1. MnAu4 in Pnma: PBE maximum magnetic moment on an individual atom 4.05 μB, saturation magnetisation μ_0M_s 0.56 T, abs((N_↑ − N_↓)/(N_↑ + N_↓)) at E_F 21 %, energy of the lowest non-ferromagnetic order relative to the ferromagnetic state 27 meV per magnetic atom; vs experiment: MnAu4 (I4/m): ordered moment 4.15 μB (for Mn), net moment 0.82 μB/atom (at 4 K, by SQUID magnetometry, on a polycrystal)